DFT results

## Ge₂Si₅C in P3m1, at a pressure of 3 GPa
DFT-r2SCAN results
volume per atom: 18 Å^3/atom

## VNbLi₂S₄ in P6̄m2
DFT-PBEsol results
E_form: -1.3 eV/atom

## CoTiSi in Pnma
CHGNet 0.3.0 (machine-learned potential) results
volume per atom: 13 Å^3/atom

## BC8 silicon, +1.5% [110] uniaxial strain
DFT-r2SCAN results
volume per atom: 19 Å^3/atom
experiment: unstrained Si (Ia-3): volume 18.26 Å³/atom (diffraction)

## C18H10Cl2As2O4 in P21/c
r2SCAN+D3(BJ) results
mean radius of the first coordination shell around the arsenic site: 1.897 angstrom

## VMo3S7Se in P3m1, on the lattice of TaMo3S7Se
DFT-r2SCAN results
net magnetization: 0.1 Bohr magnetons per atom

## AuNiCr₂ in P4/mmm
SCAN+rVV10 results
net magnetization: 0.2 Bohr magnetons per atom

## InSiTe₃ in P3̄1m, +1.5% [112̄0]/[11̄00] shear strain
HSE03 results
onset of the high-absorption region (α ≥ 10/μm): 1.719 eV
reflectance at 589 nm: 35.90 %
index of refraction at 589 nm: 3.772
imaginary part of the refractive index at 589 nm: 0.874
index of refraction at 193 nm: 1.564
imaginary part of the refractive index at 193 nm: 2.657

## Fe₂Sr₃O₄Br₂ in I4/mmm
HSEsol results
remark: doubtful: the run may have ended in a false, metastable or unconverged electronic or spin state
calculated E_gap: 0.0 eV

## CH₇F₅N₆O₂S in P1̄
rVV10 results
volume per atom: 10 Å^3/atom
experiment: volume 10.11 Å³/atom (293 K, diffraction)

## PtCo₄Mn in P2/m
TM results
DOS within ~0.2 eV of E_F: 0.814 states/eV per atom
spin polarization around the Fermi energy: -49.48 %
largest atomic spin magnetic moment: 3.026 Bohr magnetons

## ordered NbMo₂.₅W₂.₅ in P2/c, (001) plane strained biaxially by +1%
DFT-r2SCAN results
volume per atom: 16 Å^3/atom

## methylammonium hexafluorosilicate in C2/c, at a pressure of 3 GPa
HSE06+D3(BJ) results
remark: doubtful: this method may have relaxed the cell to another structure than the given one
calculated E_g (direct): 9.497 eV
directional harmonic mean hole mass ⟨1/m_h*⟩⁻¹: 6.351 m0

## CuAu-type IrNb, +2% [001] uniaxial strain
DFT-r2SCAN results
remark: doubtful: two programs disagree under PBEsol
index of refraction at 589 nm: 4.431
imaginary part of the refractive index at 589 nm: 3.264

## Fe₂MgSr₃O₉ in P3̄m1
DD-RSH-CAM results
net magnetization: 0.0 Bohr magnetons per atom

## calcium hydride fluoride in Pmmn
GW (G₀W₀@PBE) results
onset of the high-absorption region (α ≥ 10/μm): 6.624 eV
reflectance at 589 nm: 5.236 %
index of refraction at 589 nm: 1.593
imaginary part of the refractive index at 589 nm: 0.000
index of refraction at 193 nm: 2.010
imaginary part of the refractive index at 193 nm: 0.084

## PtSn₂HfS₈ in P3m1, (0001) in-plane biaxial strain of +3.6%, no out-of-plane cell relaxation
GW (G₀W₀@HSE06) results
calculated E_g (direct): 2.346 eV
median energy of optical transitions: 5.594 eV

## WMnC₂ in P6₃/mmc, same cell size and shape as MnWN₂
DFT-HSE06 results
remark: doubtful
spin polarization around the Fermi energy: 89.93 %

## TiNb3W3Al in R3, +1.5% uniaxial strain along [11-20]
DFT-HSE06 results
volume per atom: 17 Å^3/atom

## Sn₂Cr in I4/mcm
DFT-PBEsol results
calculated E_gap: 0.0 eV

## X2-yttrium orthosilicate in C2/c, (001) plane strained biaxially by +1%
DFT-r2SCAN results
remark: doubtful
directional harmonic mean hole mass ⟨1/m_h*⟩⁻¹: 2.152 m0

## SnFe₃Y₃ in Cmcm
DFT-PBEsol results
net magnetization: 0.2 Bohr magnetons per atom

## Cu₂Pt₆Ca₃Ba in R3m
DFT-r2SCAN results
DOS within ~0.4 eV of E_F: 0.437 states/eV per atom

## Zn₃NaCsO₄ in Cm
MACE-MPA-0 (machine-learned potential) results
volume per atom: 15 Å^3/atom

## InGaO3 in P61, -1% uniaxial strain along [0001]
DFT-r2SCAN results
average electron effective mass: 0.33 m0

## MgGeS₂ in P4/mmm
PET-OMat-S (machine-learned potential) results
G_H: 44.52 GPa
polycrystalline Young's modulus (Hill): 109.7 GPa
elastic stiffness constant C11: 127.2 GPa
elastic stiffness constant C12: 55.78 GPa
elastic stiffness constant C13: 25.03 GPa
elastic stiffness constant C33: 148.9 GPa

## hafnium germanate in Cmmm
DFT-PBEsol results
volume per atom: 11 Å^3/atom
experiment: HfGeO4 (I41/a): volume 10.34 Å³/atom (diffraction)

## Fe₄MnV₅ in P4/mmm
SevenNet-l3i5 (machine-learned potential) results
bulk modulus B: 196 GPa

## Sb2S2Se in R-3m
r2SCAN+D3(BJ) results
bulk modulus B: 37 GPa

## SnBa₃Te₄ in Pmm2
DFT-r2SCAN results
E_form: -1.6 eV/atom

## SnHgCu₂SSe₃ in Cm
PET-OMat-S+D3(BJ) (machine-learned potential) results
bulk modulus B: 62 GPa

## CuNiSr₂P₂ in P6̄m2
HISS results
calculated E_gap: 0.0 eV